Simulation summary

At the r2SCAN+U level, Ru2O5 (C2/c) shows a bulk modulus B<sub>0</sub> of 166 GPa.
At the r2SCAN meta-GGA level, ThAlSi<sub>2</sub> (P-6m2, #187) shows a bulk modulus B<sub>0</sub> of 88 GPa.
At the r2SCAN meta-GGA level, Pr4Mn8GeSi3C4 (P4mm) shows a bulk modulus B<sub>0</sub> of 96 GPa.
According to r2SCAN+rVV10, ZnGa<sub>2</sub>Se<sub>4</sub> (zinc gallium selenide) (P2<sub>1</sub>/m, #11) has a bulk modulus B<sub>0</sub> of 42 GPa. Experimentally, ZnGa2Se4 (defect stannite, I-42m) has a bulk modulus of 47 GPa (powder, 300 K, high-pressure X-ray diffraction).